MnGa2Se4 (I-42m) by PET-OMat-S (machine-learned potential) (remark: not the ground state) => atomic volume 25.5 Å^3/atom [measured: MnGa2Se4 (I-4): volume = 24.76 Å³/atom (diffraction)]
BaHfFe2Si2 (P4mm), -1.6% biaxial strain in the (100) plane by DFT (LDA) => atomic volume 18.6 Å^3/atom
SrCaHf2O6 (I-42m, No. 121) by MACE-MPA-0 (machine-learned potential) => atomic volume 13.5 Å^3/atom
Nd2CuO4 (I4/mmm, No. 139) by SevenNet-0 (machine-learned potential) => atomic volume 13.1 Å^3/atom [measured: volume = 13.53 Å³/atom (diffraction)]